Within revPBE+D3, fluorite CdF2 [Fm-3m] is found to have a static relative permittivity of 9. Measurements on it find a static permittivity of 8.33 (fluorite, 298 K). Within HSE06+D3, PrB6 (praseodymium hexaboride) [Pm-3m, no. 221] is found to have an E_form of -0.6 eV/atom. Fe3Si (triiron silicide) [Fm-3m, no. 225] was studied in optB86b-vdW, where its unit-cell parameter a equals 5.568 Å. Experiment gives it a = 5.655 Å (BiF3 type (D03)). Within revPBE+D3, Cu3N [Pm-3m] (remark: without LO-TO splitting) is found to have a highest Γ-point phonon frequency of 687 cm-1. In the lab, Cu3N (cubic anti-ReO3, Pm-3m) shows a highest zone-centre phonon of 629.1 cm⁻¹ (film, FTIR reflectivity and transmissivity).